DFT results

VSSe in Cm by rev-vdW-DF2 → net magnetization 0.25 μ_B/atom
Cs$_2$NpBr$_6$ in Fm$\bar{3}$m by PBEsol+U (remark: not the ground state) → net magnetization 0.33 μ_B/atom
TlIrCrO$_6$ in P312 by DFT-PBEsol (remark: doubtful) → net magnetization 0.01 μ_B/atom
ScMn$_2$Al$_5$ in I4/mmm, +0.8% biaxial strain parallel to (001) by TM → net magnetization 0.00 μ_B/atom
VCrFe$_4$Pt$_{18}$ in I4/mmm, -1.6% biaxial strain parallel to (001) by DFT (r2SCAN) (remark: not the ground state) → net magnetization 1.00 μ_B/atom
Tl$_2$LiMnH$_6$ in P$\bar{3}$m1, under 4 GPa by HSE12s → net magnetization 0.20 μ_B/atom
FeNi$_4$Cu$_2$ in C2/m by DFT (r2SCAN) → net magnetization 0.76 μ_B/atom
SrMnIn$_3$ in Pm$\bar{3}$m, +2% strain along the [001] axis, no transverse cell relaxation by DFT (r2SCAN) → net magnetization 0.00 μ_B/atom
Mn$_3$Co$_3$Ni$_2$ in Immm, +3% biaxial strain parallel to (100) by DFT-PBEsol → net magnetization 1.64 μ_B/atom
Mo$_3$VS$_8$ in P$\bar{6}$m2, under 4.5 GPa by rev-vdW-DF2+SOC → net magnetization 0.04 μ_B/atom
Fe3ZnGe2 in P6/mmm by DFT (LDA) → net magnetization 0.77 μ_B/atom
Mn$_2$CuGe in P4/mmm, ↑↑↓↓ spin order by SCAN+rVV10 → net magnetization 0.00 μ_B/atom
Hf$_3$Cr$_5$ in Cmmm by MGGAC (remark: doubtful) → net magnetization 0.70 μ_B/atom
Co$_2$CrGaO$_6$ in R3, -0.8% biaxial strain parallel to (0001) by DFT-PBEsol → net magnetization 0.30 μ_B/atom
Ce$_2$CuAuO$_2$S$_2$ in P2$_1$/m by DFT-PBEsol → net magnetization 0.13 μ_B/atom
MoMn$_2$Al$_5$ in I4/mmm, -4.5% [100] uniaxial strain by optB86b-vdW → net magnetization 0.55 μ_B/atom
CrPd$_2$ in P2$_1$/m, +1.2% biaxial strain parallel to (001) by DFT (r2SCAN) → net magnetization 0.00 μ_B/atom
GdHgGa in P6$_3$/mmc, +2% [1$\bar{1}$00] uniaxial strain by vdW-DF2 → net magnetization 2.45 μ_B/atom
PtRhCo8 in P4/m, +2% biaxial strain in the (001) plane by DFT-PBEsol → net magnetization 1.45 μ_B/atom
cubic perovskite SrFeO$_3$ in Pm$\bar{3}$m, ε$_{biax}$ = +2% in the (111) plane, all other strains zero by optPBE-vdW → net magnetization 0.69 μ_B/atom; vs experimental value: unstrained SrFeO3 (Pm-3m): saturation moment per atom = 0.7 μB (in a saturating field, 4 K, pulsed-field magnetization along [111])
CoNi4 in I4/m by DFT-PBEsol → net magnetization 0.83 μ_B/atom
Fe2Pd3Pt2Ni in Amm2, -4.5% uniaxial strain along [010] by DFT (r2SCAN) → net magnetization 1.04 μ_B/atom
MnPd$_3$Ag$_4$ in Immm, in the ferromagnetic phase by DFT-PBEsol → net magnetization 0.57 μ_B/atom
Mo$_3$Au$_5$ in Cmmm, at the lattice parameters of Cr$_3$Au$_5$ by DFT (r2SCAN) (remark: doubtful) → net magnetization 0.44 μ_B/atom
FeCo$_7$ in Fm$\bar{3}$m, +2% biaxial strain parallel to (001) by LAK → net magnetization 1.97 μ_B/atom
Ag3Mn3VS8 in R-3m, +0.75% biaxial strain in the (0001) plane by DFT-PBEsol → net magnetization 0.79 μ_B/atom
CoCu$_5$ in P2/m, at the lattice parameters of AlCu$_5$ by DFT-PBEsol → net magnetization 0.22 μ_B/atom
V2Ni3 in Cmcm by AM05 → net magnetization 0.24 μ_B/atom
CoFe$_3$PtNi in Pm by LAK → net magnetization 1.92 μ_B/atom
OsTlBr$_6$ in R$\bar{3}$m by DFT-PBEsol → net magnetization 0.00 μ_B/atom
Zr$_2$FeN in P6$_3$/mmc by WC → net magnetization 0.20 μ_B/atom
MnFe$_2$Ga in P4/mmm by DFT (r2SCAN) → net magnetization 2.04 μ_B/atom